DFT results

CdSe in P63/mmc, on the lattice of CdS by GGA-PBEsol => compression modulus 122 GPa; vs measured: unstrained CdSe (wurtzite, P63mc): bulk modulus 53 GPa
Ga₂AlAs₃ in I4̄m2 by r²SCAN => crystal density 4.750 g/cc, average nearest-neighbour interatomic distance 2.454 angstrom, lattice parameter a 4.012 angstrom, unit-cell parameter c 17.00 angstrom, average Ga-site bond length (4 nearest neighbors) 2.457 angstrom